DFT results

cubic barium metastannate (space group Pm-3m) by PET-OMAD-S+D3(BJ) (machine-learned potential) → volume 13.8 Å³/atom [measured: volume 13.87 Å³/atom (diffraction)]
LiGaO2 (space group Pna21) by LDA → volume 10.8 Å³/atom [measured: volume 10.75 Å³/atom (diffraction)]
intermetallic MoCoCuAl6 (space group I4mm) by r²SCAN → volume 16.3 Å³/atom
intermetallic Mg2ScV (space group Pmmm), spins ferromagnetic by PW91 → volume 20.6 Å³/atom
Mg3S2Se (space group P3m1) by r²SCAN → volume 23.8 Å³/atom
rutile titanium(IV) oxide (space group P42/mnm), -3% biaxial strain in the (001) plane by PW91 → volume 10.2 Å³/atom [measured: unstrained TiO2 (P42/mnm): volume 10.41 Å³/atom (diffraction)]
ordered Sc0.25Al0.75N (space group Cm), Cm order with 42% unlike pairs by GGA-PBE → volume 11.6 Å³/atom
palladium cadmium antimonide Pd3Cd3Sb2 (space group Pm), +3% biaxial strain in the (010) plane by PET-OMat-S (machine-learned potential) → volume 20.8 Å³/atom
barium titanium lead oxide Ba2TiPbO6 (space group Amm2) by MACE-MPA-0 (machine-learned potential) → volume 15.3 Å³/atom
lithium silver oxide Li3Ag5O4 (space group C2/m) by r²SCAN → volume 14.7 Å³/atom
ordered Cd0.5Hg0.5S0.5Se0.5 (space group P3m1), at 4 GPa by LAK → volume 27.1 Å³/atom
yttrium indium nitride YInN2 (space group P4/mmm) by GGA-PBEsol → volume 13.6 Å³/atom
strontium hafnium tin nitride Sr2HfSnN4 (space group C2/m) by GGA-PBEsol → volume 14.2 Å³/atom
GeBi4Te7 (space group P-3m1), +1.2% uniaxial strain along [11-20] by rev-vdW-DF2 → volume 33.5 Å³/atom
copper indium oxide (space group Pna21) by SevenNet-0 (machine-learned potential) → volume 17.5 Å³/atom [measured: CuInO2 (R-3m): volume 13.60 Å³/atom (diffraction)]
ordered TiGe0.25Si1.75 (space group C2) by GGA-PBEsol → volume 14.0 Å³/atom